Computed values

* NaLiSbNbS6 (R3), +4.5% uniaxial strain along [0001], other dimensions held: DFT (PBE) mean distance to the nearest neighbour 2.500 Å, shortest distance from S to its first shell of neighbours 2.362 Å, longest distance from S to its first shell of neighbours 3.084 Å
* rock-salt cesium bromide (Fm-3m): DFT (PBE) lattice constant a 7.387 Å, density 3.507 g/cm³, mean distance to the nearest neighbour 3.693 Å, shortest distance from Cs to its first shell of neighbours 3.693 Å, longest distance from Cs to its first shell of neighbours 3.693 Å; vs observed: a = 7.23 Å (β, rock-salt); CsBr (CsCl type, Pm-3m): density 4.44 g/cm³ (293 K)
* ZnHgSeTe (P3m1), keeping the CdHgSeTe lattice: DFT (PBE) lowest optical phonon at the zone centre (negative if imaginary) 31.81 cm⁻¹
* body-centered tetragonal tin (I4/mmm): DFT (PBEsol) density of states within about 0.2 eV of the Fermi level 0.529 states/eV per atom, mean Fermi velocity 15.51 10⁵ m/s
* BaCaHf₂O₆ (I-42m): MACE-MPA-0 (machine-learned potential) volume 14.0 Å³ per atom
* ordered Mg₀.₂₅Zn₀.₇₅O (P-4m2): MACE-MPA-0 (machine-learned potential) volume 12.4 Å³ per atom
* ordered Ga₀.₅Al₀.₅As (P3m1), pressurized to 2 GPa: DFT (PBE) volume 23.0 Å³ per atom
* K2NaAlF6 (Fm-3m): PBE0@PBE theoretical band gap 10.31 eV
* α-germanium telluride, -2.4% biaxial strain parallel to (10-10): DFT (PBE) volume 28.9 Å³ per atom; vs observed: unstrained GeTe (Fm-3m): volume 27.27 Å³/atom (diffraction)
* LiCu₂F₅ (Cmcm), +1.2% uniaxial strain parallel to [001]: MACE-MPA-0 (machine-learned potential) energy relative to the unstrained cell 0.429 meV/atom, uniaxial stress, positive in tension 0.888 GPa
* Y2GaN3 (Cm): PBE0@PBE theoretical band gap 3.47 eV
* orthorhombic tridymite (silica) (C222₁), -1.2% uniaxial strain parallel to [100]: DFT-LDA energy relative to the unstrained cell 0.360 meV/atom, uniaxial stress, positive in tension -0.756 GPa
* AlB₂Sb₂P (P3m1): MACE-MPA-0 (machine-learned potential) (remark: without LO-TO splitting) highest zone-center phonon 589 cm⁻¹
* SrPbHf₂O₆ (P4/mmm): HSE06@PBE theoretical band gap 4.56 eV
* Al₂O₃ (alumina) (R3m), +2.4% axial strain along [0001] at fixed cross-section: PET-MAD-S 1.6+D3(BJ) (machine-learned potential) energy relative to the unstrained cell 6.722 meV/atom, uniaxial stress, positive in tension 9.689 GPa
* CaCdCl₄ (C2/m): PET-OMat-S+D3(BJ) (machine-learned potential) shear modulus (Hill average) 9.19 GPa, Young's modulus (Hill average) 23.71 GPa
* Al₃PAs₂ (P3m1), +1% biaxial strain parallel to (0001): DFT (PBEsol) lattice constant a 4.006 Å, lattice constant c 9.666 Å, density 3.235 g/cm³, mean distance to the nearest neighbour 2.423 Å, shortest distance from P to its first shell of neighbours 2.373 Å, longest distance from P to its first shell of neighbours 2.423 Å
* ordered Ga₀.₂₅Al₀.₇₅N (P3m1), +3% biaxial strain parallel to (0001): DFT (PBEsol) lowest optical phonon at the zone centre (negative if imaginary) 137.6 cm⁻¹, mean electronic relative permittivity 4.963
* ZnSiN2 (R-3m): GW (G0W0@PBE) theoretical smallest direct gap 3.834 eV
* PtAgCuAl (Pmmm), -1% uniaxial strain parallel to [010]: DFT (PBEsol) volume 14.2 Å³ per atom
* ordered Mg₀.₅Zn₀.₅O (Cm), Cm-ordered, unlike-pair fraction 54%: MACE-MPA-0+D3(BJ) (machine-learned potential) formation energy -2.21 eV per atom
* Hf2ZrSe3Te3 (P3m1): PBE+D3(BJ) (remark: without LO-TO splitting) highest zone-center phonon 245 cm⁻¹
* Cu6ZnBi (Pmm2), +2% biaxial strain in the (010) plane, other dimensions held: r2SCAN meta-GGA density of states within about 0.2 eV of the Fermi level 0.286 states/eV per atom, energy relative to the unstrained cell 7.706 meV/atom, mean in-plane stress, positive in tension 4.545 GPa
* WCr3O12 (Pm): r²SCAN+rVV10 formation energy -1.75 eV per atom
* WMoS4, sheet: PBE0@PBE theoretical smallest direct gap 3.087 eV
* tetragonal tungsten trioxide (P4/ncc), pressurized to 4 GPa: vdW-DF-C09 volume 12.8 Å³ per atom; vs observed: WO3 (P4/ncc) at ambient pressure: volume 13.74 Å³/atom (diffraction)
* 4H-zinc sulfide (P6₃mc), P63mc starting geometry: DFT (PBEsol) volume 19.2 Å³ per atom; vs observed: volume 19.81 Å³/atom (4-layer polytype, diffraction)
* ordered Ge₀.₅Si₀.₅O₂ (C2), under biaxial strain of +1.5% in the (001) plane, other dimensions fixed: DFT (PBE) electron effective mass 0.59 electron masses
* Ta₃W₂C₅ (Immm), under biaxial strain of +1% in the (001) plane, other dimensions fixed: DFT (PBE) density of states within about 0.2 eV of the Fermi level 0.412 states/eV per atom, energy relative to the unstrained cell 5.431 meV/atom, mean in-plane stress, positive in tension 7.705 GPa
* KLaHfTiO6 (F-43m), at 2 GPa: DFT (PBEsol) theoretical band gap 2.38 eV
* HfTiZr₂O₈ (P-1), -3% biaxial strain parallel to (001): MACE-MPA-0 (machine-learned potential) energy relative to the unstrained cell 23.18 meV/atom, mean in-plane stress, positive in tension -10.26 GPa
* ordered CdTe₀.₅S₀.₅ (P-4m2): PET-OMAD-S+D3(BJ) (machine-learned potential) volume 28.2 Å³ per atom